HSE06 gives NbWMo2Si8 (space group Pmmm) a volume of 13.6 Å³/atom.

PBEsol gives Mn2CoSn (space group F-43m) (-1% (111) biaxial strain) (remark: doubtful) a volume of 12.8 Å³/atom.

r²SCAN gives ZnHg3S2Se2 (space group C2) a volume of 25.9 Å³/atom.

MACE-MPA-0 (machine-learned potential) predicts that SrBaBr2 (space group R-3m) (remark: doubtful: it relaxed to a cell whose proportions differ from the given one's by over 8%) has a volume of 50.0 Å³/atom.

In the lab, unstrained SrRuO3 (Pnma) shows a volume of 12.08 Å³/atom (diffraction). PBEsol predicts that tetragonal perovskite monostrontium ruthenate (space group I4/mcm) (-0.5% (110) biaxial strain) has a volume of 11.8 Å³/atom.

In the lab, YAlO3 (P63/mmc) shows a volume of 12.34 Å³/atom (diffraction). r²SCAN predicts that yttrium monoaluminate (YAlO3) (space group Imma) has a volume of 10.1 Å³/atom.

r²SCAN gives GaB2NAs2 (space group P3m1) (at 1.5 GPa) a volume of 13.0 Å³/atom.

HSE06 predicts that Y4Pd3PtBi4 (space group P-43m) has a volume of 24.8 Å³/atom.

PET-OMAD-S (machine-learned potential) predicts that ordered Ba0.5Ca0.5Mg2SbBi (space group Cm) has a volume of 30.7 Å³/atom.

PET-OMat-S (machine-learned potential) predicts that Na2CaMgAs2 (space group P-4m2) has a volume of 26.6 Å³/atom.

r²SCAN+SOC gives PtIr2Cu3 (space group P-6m2) a volume of 13.3 Å³/atom.

r²SCAN+D3(BJ)-ATM predicts that Ba4SeS5 (space group Cm) has a volume of 29.7 Å³/atom.

PET-OMat-S (machine-learned potential) predicts that ScZnIn2 (space group P4/mmm) has a volume of 20.8 Å³/atom.

HSE06 gives ordered Na0.5Rb0.5LaTe2 (space group P2/m) a volume of 38.6 Å³/atom.

PBEsol predicts that Cu2SiSe3 (space group Cc) has a volume of 20.3 Å³/atom.

r²SCAN gives ordered In0.25Al0.75As0.75Sb0.25 (space group P3m1) a volume of 25.8 Å³/atom.

PBEsol gives WV (space group Pm-3m) a volume of 14.2 Å³/atom.

In the lab, unstrained Bi2SeO5 (Aem2) shows a volume of 15.91 Å³/atom (293 K, diffraction). rVV10 predicts that alpha-Bi2SeO5 (+1.5% (001) biaxial strain) has a volume of 16.8 Å³/atom.

PET-OMat-S (machine-learned potential) predicts that Sc2Co3Ga (space group R-3m) (uniaxial strain ε = -0.5% along [1-100]) has a volume of 14.2 Å³/atom.

r²SCAN predicts that ordered Hf0.25Zr0.5Ti0.25O2 (space group P-42m) has a volume of 10.8 Å³/atom.

r²SCAN+D3(BJ) predicts that Sn3VS7Te (space group P3m1) has a volume of 22.9 Å³/atom.

r²SCAN predicts that Ta2Nb4C3 (space group P3m1) has a volume of 14.0 Å³/atom.

In experiments on TiS2 (C2/m), the volume is 39.12 Å³/atom (diffraction). optB88-vdW predicts that titanium disulphide (TiS2) (space group P63mc) has a volume of 19.5 Å³/atom.

HSE06 gives CoPt3Al4 (space group R3) (at 1.5 GPa) a volume of 13.8 Å³/atom.

PBEsol gives Ti2GaSn (space group I-4m2) a volume of 17.1 Å³/atom.

Experimentally, InN (P63mc) at ambient pressure has a volume of 15.39 Å³/atom (diffraction). LAK gives zinc-blende indium mononitride (at 7.5 GPa) a volume of 15.4 Å³/atom.

GFN1-xTB (tight binding) gives ordered Sn0.25Si0.75 (space group P-4m2) (at 2 GPa) a volume of 23.5 Å³/atom.

In the lab, BN (F-43m) shows a volume of 5.91 Å³/atom (diffraction). GFN1-xTB (tight binding) predicts that r-boron nitride (space group R3m) has a volume of 9.2 Å³/atom.

HSE12s predicts that Fe6Co3SiGe2 (space group C2/m) has a volume of 13.4 Å³/atom.

LDA gives TiCu3 (space group P4/mmm) a volume of 11.9 Å³/atom.

When unstrained ZnS (P63mc) is measured, the volume is 19.81 Å³/atom (diffraction). PET-OMAD-S+D3(BJ) (machine-learned potential) gives wurtzite ZnS (space group P63mc) (-1.5% uniaxial strain along [1-100]) a volume of 18.6 Å³/atom.

HSE12s gives CaRh2TlSn (space group I4mm) (at 5 GPa) a volume of 20.9 Å³/atom.